monoclinic Pt3Ni4Co2 (C2/m) was studied in PBEsol, where its formation energy from the elements equals 0.0 eV per atom.

trigonal Zn7MgO8 (P3m1) (-3% biaxial strain in the (0001) plane) was studied in r2SCAN, where its calculated bandgap equals 1.5 eV.

Within r2SCAN, tetragonal Li2NaKTe2 (P4mm) is found to have a directionally averaged hole effective mass (harmonic mean) of 0.634 m_e.

Within r2SCAN+rVV10, monoclinic Sr6SSe3Te2 (C2/m) (remark: doubtful: it includes the strain energy of another functional's geometry) is found to have a formation energy from the elements of -2.3 eV per atom.

Within HSE06, Zr3GaC (Pm-3m) is found to have a volume per atom of 18 Å³/atom.

Within MS-B86bl, tetragonal Ti2SnCGe2 (I-4m2) (on the lattice of SnSi2CGe2) is found to have a calculated bandgap of 0.0 eV.

Within PBEsol, orthorhombic Ga3AgSc2 (Pmm2) is found to have an electronic density of states near the Fermi level (within about 0.2 eV) of 0.566 states/eV per atom, a polycrystalline shear modulus in the Voigt-Reuss-Hill approximation of 57.44 GPa, a VRH Young's modulus of 143.1 GPa, a Poisson's ratio from the Hill-averaged bulk and shear moduli of 0.246, a polycrystalline longitudinal sound velocity of 5.153 km s⁻¹ and a transverse wave speed c_T in a polycrystalline solid of 2.991 km s⁻¹.

orthorhombic TiZrB4 (Immm) was studied in HSE06 (remark: doubtful: it includes the strain energy of another functional's geometry), where its formation energy from the elements equals -1.1 eV per atom.

monoclinic Mg2Ca2Sr2Sb3As (Cm) was studied in r2SCAN+D3(BJ), where its directionally averaged hole effective mass (harmonic mean) equals 0.362 m_e.

Sr3Fe2O5 (Immm) (at 2 GPa) was studied in HSE06, where its volume per atom equals 14 Å³/atom.

Within r2SCAN, trigonal Ga3InN2As2 (P3m1) is found to have a formation energy from the elements of -0.1 eV per atom.

Within r2SCAN0, rhombohedral ZrBi2CaO6 (R3) (at 3 GPa) is found to have a calculated lowest direct bandgap of 5.395 eV.

rhombohedral Ru3Ti2Sb2 (R3m) was studied in r2SCAN, where its volume per atom equals 17 Å³/atom.

cubic YK2O6Br (Fm-3m) was studied in PBEsol (remark: doubtful), where its directionally averaged hole effective mass (harmonic mean) equals 1.798 m_e.

Cu3VS2Te2 (Cmm2) was studied in r2SCAN, where its cell length a equals 7.799 angstrom, its unit-cell edge length b equals 8.202 angstrom, its lattice constant c equals 5.620 angstrom, its ρ_calc equals 5.182 g/cc and its mean nearest-neighbour (NN) spacing equals 2.323 angstrom.

Within B3LYP, trigonal SiGe (P3m1) (at 3 GPa) is found to have a volume per atom of 21 Å³/atom.

orthorhombic Ga4Zn2InMgBa2 (C222) was studied in PBEsol, where its volume per atom equals 23 Å³/atom.

Cu3Au-type Ir3Ti (+1% biaxial strain in the (001) plane) was studied in HSE06, where its volume per atom equals 14 Å³/atom. In the lab, unstrained Ir3Ti (Pm-3m) shows a volume of 14.21 Å³/atom (diffraction).

hexagonal CuLuO2 (P63/mmc) was studied in HSE06, where its calculated bandgap equals 3.9 eV.

Within vdW-DF-cx, CaLaCu (Cmcm) is found to have a formation energy from the elements of 0.0 eV per atom.

hexagonal Cu2Pt3Ba (P6/mmm) was studied in TM, where its formation energy from the elements equals -0.4 eV per atom.

Within PET-MAD-S 1.6 (machine-learned potential), orthorhombic Al2Ga2InAs5 (Imm2) is found to have a volume per atom of 24 Å³/atom.

Within HSE06, rhombohedral La2SbSe (R-3m) is found to have a calculated bandgap of 0.0 eV.

Within HSE06, orthorhombic ZnIrCa (Imma) is found to have a calculated bandgap of 0.0 eV.